Calculated properties

With r2SCANh, we obtain for K2FeO6I [Fm-3m] (remark: not the ground state) a calculated widest DOS gap near the Fermi level EF of 1.478 eV, a calculated E_LUMO − E_HOMO of 1.478 eV and a largest on-site spin moment of 4.158 Bohr magnetons.

Calculations on a substitutional Cd impurity at the Zn site in MgZnSi2O6 [C2/c] (1 in 4) with r2SCAN yield a calculated widest DOS gap near the Fermi level EF of 4.455 eV and a calculated E_LUMO − E_HOMO of 4.455 eV.

Calculations on a substitutional Se impurity at the S site (site 1 of 2) in Cd2OS [Cm] (12.5% Se) with mBEEF yield a calculated widest DOS gap near the Fermi level EF of 0.675 eV and a calculated E_LUMO − E_HOMO of 0.675 eV.

With PBEsol, we obtain for a substitutional Te impurity at the Ge site in α-cristobalite GeO2 [P41212] (1 in 8) a calculated widest DOS gap near the Fermi level EF of 2.720 eV and a calculated E_LUMO − E_HOMO of 2.720 eV. Experiment gives undoped GeO2 (rutile, P42/mnm) a band gap of 4.68 eV (10 K, optical absorption).

With HSE06, we obtain for Ca2CdBi2 [Cmc21] a calculated widest DOS gap near the Fermi level EF of 0.522 eV and a calculated E_LUMO − E_HOMO of 0.522 eV.

Calculations on Na substituting for Ag (site 1 of 2) in Rb2Ag2GeS4 [C2/c] (1 in 8) with HSE06 yield a calculated widest DOS gap near the Fermi level EF of 3.015 eV and a calculated E_LUMO − E_HOMO of 3.015 eV.

Calculations on Al substituting for B (site 1 of 2) in ZnB4O7 [Cmcm] (1 in 16) with HSE06 yield a calculated widest DOS gap near the Fermi level EF of 7.375 eV and a calculated E_LUMO − E_HOMO of 7.375 eV.

With TASK, we obtain for a neutral Si-on-Sn antisite defect in CdSnSiO5 [C2/c] (48-atom cell) a calculated widest DOS gap near the Fermi level EF of 3.951 eV and a calculated E_LUMO − E_HOMO of 3.951 eV.

Calculations on Y2C3N6 [C2/m] with HSE12 yield a calculated widest DOS gap near the Fermi level EF of 3.993 eV and a calculated E_LUMO − E_HOMO of 3.993 eV.

Calculations on a neutral vacant Al site (site 5 of 5) in GaAl5As5Sb [Pm] (48-atom cell) with HSE06 yield a calculated widest DOS gap near the Fermi level EF of 1.259 eV and a calculated E_LUMO − E_HOMO of 0.000 eV.

Calculations on a neutral vacant Hg site in Cs2K2HgAs2 [R-3m] (28-atom cell) with r2SCAN+rVV10 yield a calculated widest DOS gap near the Fermi level EF of 0.580 eV and a calculated E_LUMO − E_HOMO of 0.270 eV.

With r2SCAN+rVV10, we obtain for Si substituting for O (3-fold site) in orthorhombic CaZrO3 [Pnma] (1 in 24) a calculated widest DOS gap near the Fermi level EF of 1.856 eV and a calculated E_LUMO − E_HOMO of 0.792 eV.

Calculations on In substituting for Cd (site 1 of 2) in Cd2HgSe3 [R3] (1 in 8) with r2SCAN+D3(BJ)-ATM yield a calculated widest DOS gap near the Fermi level EF of 0.343 eV and a calculated E_LUMO − E_HOMO of 0.000 eV.

With PBEsol, we obtain for a substitutional H impurity at the O site in α-Ga2O3 (1 in 24) a calculated widest DOS gap near the Fermi level EF of 2.945 eV and a calculated E_LUMO − E_HOMO of 0.000 eV. Experimentally, undoped Ga2O3 (α, corundum, R-3c) has a band gap of 5.1 eV.

Calculations on a neutral vacant Se site (site 1 of 2) in CsRbLi2Se2 [P4mm] (48-atom cell) with r2SCAN yield a calculated widest DOS gap near the Fermi level EF of 2.131 eV and a calculated E_LUMO − E_HOMO of 0.967 eV.

With HSE06+D3(BJ), we obtain for a substitutional C impurity at the Ga site in β-GaS (6.25% C) a calculated widest DOS gap near the Fermi level EF of 0.724 eV and a calculated E_LUMO − E_HOMO of 0.000 eV. Experiment gives undoped GaS (beta polytype, hexagonal, P63/mmc) a band gap of 2.59 eV (77 K).